DFT-PBEsol gives SnMoO5 (Amm2) (at 10 GPa) a volume of 13.2 Å³/atom.
DFT (LDA) predicts that a 2D sheet of Ge4P2BrCl (+6% uniaxial strain in its plane, at right angles to a shortest lattice vector, other dimensions held) (remark: doubtful) has an ionization potential of 5.62 eV.
GFN1-xTB (tight binding) gives Ga5InN6 (P3m1) (+1% biaxial strain in the (0001) plane) a volume of 13.8 Å³/atom.
DFT-PBE predicts that La4S5O (Cm) has a shortest distance from S to its first shell of neighbours of 2.789 Å and a longest distance from S to its first shell of neighbours of 3.428 Å.
DFT-PBEsol predicts that HfSiO4 (I41md) (at 20 GPa) has a calculated smallest direct gap of 3.465 eV.
DFT-PBE gives Fe2Pt3PdNi2 (Pmm2) a magnetic moment of 1.16 μB/atom.
MACE-MPA-0+D3(BJ) (machine-learned potential) gives CaSnO3 (P4mm) a volume of 13.5 Å³/atom. As measured, CaSnO3 (Pm-3m) has a volume of 10.97 Å³/atom (diffraction).
PBE0@PBE predicts that a 2D sheet of Bi3SbSeSTe4 has a calculated band gap of 1.92 eV.
MACE-MPA-0 (machine-learned potential) gives Ba2TiNbO6 (P4/mmm) (remark: without LO-TO splitting) a highest zone-center phonon of 464 cm-1.
DFT (LDA) gives NdSn2Pb (P4/mmm) a calculated band gap of 0.00 eV.
HSE06@PBE gives beta-cristobalite SiO2 (I-42d) (at 7.5 GPa) a calculated band gap of 8.23 eV. In experiments on SiO2 (phase not stated) at ambient pressure, the band gap is 9.0 eV (300 K).
DFT-PBEsol gives Ga2AlP2Sb (Imm2) a calculated band gap of 0.69 eV.